First-principles data

When Pb_Al in C4A3 (#217) (substituted fraction x = 1/12) is calculated with DFT-LDA, the total spin moment per cell is 0.999 μ_B and the largest on-site spin moment is 0.178 μ_B.
We ran PET-OMat-S+D3(BJ) (machine-learned potential) on a Rb2Se5(010) slab (#12) (t_film = 12.7 Å) and found that its surface formation energy is 0.4 J m-2.
When the (100) surface of FeRh2Pt (I-4m2) (5.7 Å film) is calculated with DFT (r2SCAN), the net magnetic moment μ is 1.4 μ_B/atom.
When Be substituting for Zn in zinc-blende ZnS (F-43m) (1 in 16) is calculated with DD-PBE0, the computed maximum gap around the Fermi energy is 3.535 eV and the computed energy separation between the highest filled and lowest empty states is 3.535 eV. In the lab, undoped ZnS (β, F-43m) shows a band gap of 3.6 eV (0 K).
When a Cd4HgSTe4(11-20) slab (#160) (t_film = 9.0 Å) is calculated with EV93, the electron affinity (EA) is 3.5 eV.
When Cu substituting for In in beta-InSe (P63/mmc) (1 in 16) is calculated with r2SCAN+rVV10 (remark: doubtful), the computed maximum gap around the Fermi energy is 0.417 eV. In experiments on undoped InSe (P63/mmc), the band gap is 1.34 eV (single crystal, 17 K, optical absorption edge).
When Rb4Sn2Te9I (P1) (far pair) is calculated with vdW-DF-cx (remark: doubtful: it includes the strain energy of another functional's geometry), the pair binding energy (negative = bound) is -0.168 eV.
We ran PBEsol+DMFT on a Ti4O5(001) slab (#87) (t_film = 4.1 Å) and found that its largest screened d-shell local moment in the paramagnetic phase is 0.145 μ_B, its maximum equal-time d-shell moment is 1.408 μ_B and its quasiparticle mass enhancement is 1.296.